DFT results

DFT (PBEsol) run on tetragonal FeTi2Si2 in #127 finished: DOS within ~0.2 eV of E_F = 0.619 states/eV per atom, spin polarization ratio near the Fermi energy = -11.34 %, maximum spin magnetic moment on a single atom = 0.910 Bohr magnetons
r2SCAN+rVV10 run on tetragonal Ca5Ga4Ge in #123, on the lattice of Ca5Ga4Sn finished: DOS within ~0.2 eV of E_F = 0.419 states/eV per atom
mBEEF run on MoB in I41/amd, -4.5% uniaxial strain along [001] finished: DOS within ~0.2 eV of E_F = 0.309 states/eV per atom, E_strain = 35.39 meV atom⁻¹, applied uniaxial stress (σ > 0 for tension) = -25.69 GPa
r2SCAN meta-GGA run on rock-salt neptunium monosulfide finished: DOS within ~0.2 eV of E_F = 1.826 states/eV per atom, avg. Fermi velocity v_F = 1.650 10⁵ m/s, spin polarization ratio near the Fermi energy = 71.12 %, maximum spin magnetic moment on a single atom = 3.629 Bohr magnetons [measured: ordered moment = 0.7 μB (for Np)]